| Crystal | Space group | Case | Theory | Result | experiment |
|---|---|---|---|---|---|
| Ni3V | Pmmn | - | r2SCAN meta-GGA | density 8.68 g/cm³; energy above competing phases 6 meV/atom; cohesive energy 4.88 eV/atom; states at Fermi level 0.79 per eV per atom | - |
| CoFeTaTiAs2 | P21/m | (10-1) facet | r2SCAN meta-GGA | work function 4.0 eV | - |
| Al8BiAg15B8Se32 | P-4 | - | r²SCANh | magnetic moment 0.0 μB/atom | - |
| V2ThAc2N6 | I4/mmm | (001) facet | r2SCAN meta-GGA | surface energy 0.8 J/m2 | - |
| Mg3Ge3V2O12 | I212121 | - | r²SCAN+U | formation energy -2.4 eV/atom | - |
| Pt3Ga2Si4 | C2/m | (40-1) surface | r2SCAN meta-GGA | surface energy 1.0 J/m2 | - |
| Ta4V2Ni16Ge7 | I4/mmm | - | r2SCAN meta-GGA | magnetic moment 0.0 μB/atom | - |
| Sn4SbTe2 | R-3m | no spin | r2SCAN meta-GGA | volume 34 Å³/atom | - |
| NbO2Cl | P4/n | - | r2SCAN meta-GGA | density 3.24 g/cm³; energy above competing phases 20 meV/atom; cohesive energy 5.83 eV/atom | - |
| Ga3ZnHgAs3Se2 | C2 | - | r²SCAN+rVV10 | volume 24 Å³/atom | - |
| Ca12Si3O20H4 | P21212 | - | r2SCAN meta-GGA | volume 12 Å³/atom | - |
| Y8RhSe7 | Cmmm | (130) surface | r2SCAN meta-GGA | surface energy 0.7 J/m2 | - |
| tantalum trisulfide | P21/m | - | r²SCAN+rVV10 | largest atomic moment 0.28 μB; magnetisation 0.00 T; lead of parallel spins over the best other order -39 meV per magnetic atom | - |
| AcLi3N2 | Ia-3 | - | r2SCAN meta-GGA | magnetic moment 0.0 μB/atom | - |
| ReW6MnSe16 | Amm2 | - | HSE06 hybrid DFT | theoretical band gap 0.0 eV | - |
| Ir8Ag8O27 | P-4m2 | - | r2SCAN meta-GGA | formation energy -0.6 eV/atom | - |
| AlPdF6 | P-1 | - | r2SCAN meta-GGA | bulk modulus 48 GPa | - |
| OsCuO4 | Cmmm | - | r2SCAN meta-GGA | theoretical least direct gap 0.44 eV | - |
| Cr4SiB4 | Immm | - | DFT (PBEsol) | formation energy -0.5 eV/atom | - |
| Al4IrRh5CsTe2 | Pmmm | - | r2SCAN meta-GGA | shear modulus 51 GPa; Young's modulus 124 GPa | - |
| Pd3Zr | Pm-3m | - | DFT (PBEsol) | density 10.90 g/cm³; energy above competing phases 21 meV/atom; states at Fermi level 0.23 per eV per atom | - |
| wurtz-stannite CdLi2GeO4 | - | - | HSEsol | volume 11 Å³/atom | volume = 11.65 Å³/atom (diffraction) |
| Al3Ti2 | C2/m | - | DFT (PBEsol) | bulk modulus 116 GPa | - |
| Ag16PbMg7Ge8Se32 | P1 | (1-10) surface | r2SCAN meta-GGA | surface energy 0.4 J/m2 | - |